Q: What does r²SCAN+rVV10 give for Hg3IBr5 [P31m]?
A: The D_calc is 6.82 g/cm3 and the cohesive energy per atom is 1.72 eV/atom.

Q: What does r²SCAN+rVV10 give for La6O5I6 [Pmm2]?
A: The cell volume per atom is 27.6 Å³ per atom.

Task: estimate the r²SCAN+U+rVV10 result for vanadium fluoride (VF5) [I4/m].
Answer: net magnetic moment μ 0.00 Bohr magnetons per atom

Q: What does r2SCAN give for K2MoO3S [C2/m]?
A: The net magnetic moment μ is 0.00 Bohr magnetons per atom.

Q: What does r²SCAN+rVV10 give for cesium aluminum chloride (CsAlCl4) [I4/mcm]?
A: The D_calc is 2.49 g/cm3, the E_compound − E_competing phases is 55 meV atom⁻¹ and the cohesive energy per atom is 3.72 eV/atom.

Task: estimate the HSE06 result for RbBiHgF6 [P-6].
Answer: calculated electronic band gap 4.52 eV

Task: estimate the r2SCAN result for Cl2O [I41/amd].
Answer: D_calc 2.12 g/cm3, E_compound − E_competing phases 297 meV atom⁻¹ and cohesive energy per atom 1.60 eV/atom

Task: estimate the PBE0 result for LiBF4 [I-4].
Answer: cell volume per atom 16.0 Å³ per atom
As measured, LiBF4 (P3121) has a volume of 12.67 Å³/atom (200 K, diffraction).

Q: What does r²SCAN+rVV10 give for MgMnTe2 [Imm2]?
A: The formation energy per atom is -0.76 eV/atom.

Q: What does HSE06 give for β-SrAl2O4 [P6322]?
A: The calculated min. direct gap is 5.37 eV.
Measurements on SrAl2O4 (P21) find an optical gap of 6.5 eV (onset of fundamental absorption in VUV spectra).

Task: estimate the r²SCAN+rVV10 result for Sr2(HSO4)2(SO4) [C2/c].
Answer: formation energy per atom -2.00 eV/atom

Task: estimate the r²SCAN+rVV10 result for BaV(PO4)2 [C2/m].
Answer: D_calc 3.95 g/cm3, E_compound − E_competing phases -41 meV atom⁻¹ and cohesive energy per atom 5.90 eV/atom

Task: estimate the r²SCAN+rVV10 with independent particles and HSE06's gap, where absorption reaches 1 per μm result for thallium calcium iodide (TlCaI3) [Cmcm] (gap: HSE06, wavelength: 589, thickness: 500) (remark: by direct transitions alone, 0.29 eV above the indirect gap).
Answer: photon energy at which the absorption coefficient reaches 1 μm⁻¹ 4.38 eV

Task: estimate the r²SCAN+rVV10 result for potassium iron phosphide (KFe2P2) [I4/mmm] (spin-unpolarized).
Answer: cell volume per atom 17.5 Å³ per atom

Task: estimate the r2SCAN result for ZrCo4Al intermetallic [F-43m].
Answer: maximum local magnetic moment 1.59 Bohr magnetons, μ_0M_s 0.80 T, magnitude of the spin polarisation P at the Fermi energy 51 % and lowest energy among non-FM spin configurations, referenced to FM 43 meV per magnetic atom

Task: estimate the r2SCAN result for SrMnIrO6 [P312].
Answer: D_calc 5.98 g/cm3, E_compound − E_competing phases -20 meV atom⁻¹ and cohesive energy per atom 5.04 eV/atom

Task: estimate the HSE06 result for 2H-LiNbSe2.
Answer: calculated electronic band gap 1.02 eV

Task: estimate the r²SCAN+U result for lanthanum manganese vanadium oxide (La2MnVO6) [P21/c].
Answer: D_calc 6.38 g/cm3 and E_compound − E_competing phases -2 meV atom⁻¹

Task: estimate the r²SCAN+rVV10 result for rubidium copper bromide (RbCuBr3) [Pbcn].
Answer: cell volume per atom 28.9 Å³ per atom

Q: What does PBE give for MgWO4 [C2]?
A: The D_calc is 2.76 g/cm3, the E_compound − E_competing phases is 23 meV atom⁻¹ and the cohesive energy per atom is 6.15 eV/atom.
When MgWO4 (P2/c) is measured, the density is 6.89 g/cm³.

Q: What does r2SCAN give for lithium zinc silicide (Li2ZnSi) [P63/mmc]?
A: The formation energy per atom is -0.32 eV/atom.

Task: estimate the r2SCAN result for lithium vanadium hydride (LiVH2) [P4/mmm] (spin-unpolarized).
Answer: formation energy per atom 0.10 eV/atom

Task: estimate the HSE06 result for CuInSnSe4 [I-4].
Answer: calculated electronic band gap 1.27 eV
In the lab, CuInSnSe4 (tetragonal) shows a band gap of 0.71 eV.

Task: estimate the r2SCAN result for lithium calcium aluminum nitride (LiCaAlN2) [P21/c].
Answer: formation energy per atom -1.23 eV/atom